hybrid DFT (HSE06) run on Sc₄As₃N in Pm3̄m finished: calculated band gap = 0.0 eV
DFT (LDA) run on Mg₂In in Pmmn finished: calculated band gap = 0.0 eV [measured: Mg2In (P-62m): band gap 0 eV (a metal, no gap)]
DFT-PBEsol run on P₂O₂Se in I4/mmm finished: calculated band gap = 0.0 eV
BEEF-vdW run on HfSnPtS₆ in P312 finished: calculated band gap = 1.5 eV
TASK run on In₃AlN₃As in Cm finished: calculated band gap = 0.6 eV
DD-r2SCANH+SOC run on ordered In₀.₇₅Al₀.₂₅P in R3m finished: calculated band gap = 2.0 eV [measured: In0.75Al0.25P (alloy, P63mc): band gap 2.05 eV (nanostructure, 300 K, cathodoluminescence)]
hybrid DFT (HSE06) run on SrO₂ (strontium dioxide) in Immm, uniaxial strain ∥ [100]: -1% finished: calculated band gap = 4.2 eV
MVS run on MgO (magnesium monoxide), sheared by +4.5% between the [001] and [110] axes finished: calculated band gap = 5.8 eV [measured: unstrained MgO (rock-salt, Fm-3m): band gap 7.8 eV (approximate)]
r2SCANh run on ordered InP₀.₂₅As₀.₂₅Sb₀.₅ in Pmm2, pressure: 6 GPa finished: calculated band gap = 1.0 eV
hybrid DFT (HSE06) run on NaLiBe2Sb2 in P-3m1 finished: calculated band gap = 1.4 eV
DFT (r2SCAN) run on ordered Cs₁.₅Rb₀.₅AuAs in Pm, at the lattice parameters of Cs₃RbAu₂Sb₂ finished: calculated band gap = 0.8 eV
r2SCAN+D4 run on MgZnCuInS₄ in I4̄ finished: calculated band gap = 1.4 eV
HISS+SOC run on Ag4TiTe4 in I-42m finished: calculated band gap = 1.6 eV
TASK run on RbNa₂BiBr₆ in R3 finished: calculated band gap = 4.9 eV
Hartree-Fock run on SrSe₃ in Pc finished: calculated band gap = 7.4 eV
DFT (r2SCAN) run on ZrIrCu in Cmcm, pressure: 10 GPa finished: calculated band gap = 0.0 eV
HSEsol run on YCuGa₅ in P4/mmm finished: calculated band gap = 0.0 eV
DFT-PBEsol run on LuGaO₃ in Imma finished: calculated band gap = 3.5 eV
HSE12s run on V2MoN3 in R32 finished: calculated band gap = 0.0 eV
hybrid DFT (HSE06) run on Hf₂ZrAg in P4/mmm, at the lattice parameters of Hf₂NbAg finished: calculated band gap = 0.0 eV
TASK run on SO3 in Pnna finished: calculated band gap = 3.7 eV
DFT (LDA) run on MgBeSe₂ in I4̄2d finished: calculated band gap = 2.5 eV
DFT (r2SCAN) run on HfPt₂Ga in P6₃/mmc, at the lattice parameters of TiPt₂Ga finished: calculated band gap = 0.0 eV
PBE0+SOC run on ordered Ga₀.₅Al₀.₅BSb₂ in Pmm2, biaxially strained by +3% in the (001) plane finished: calculated band gap = 0.9 eV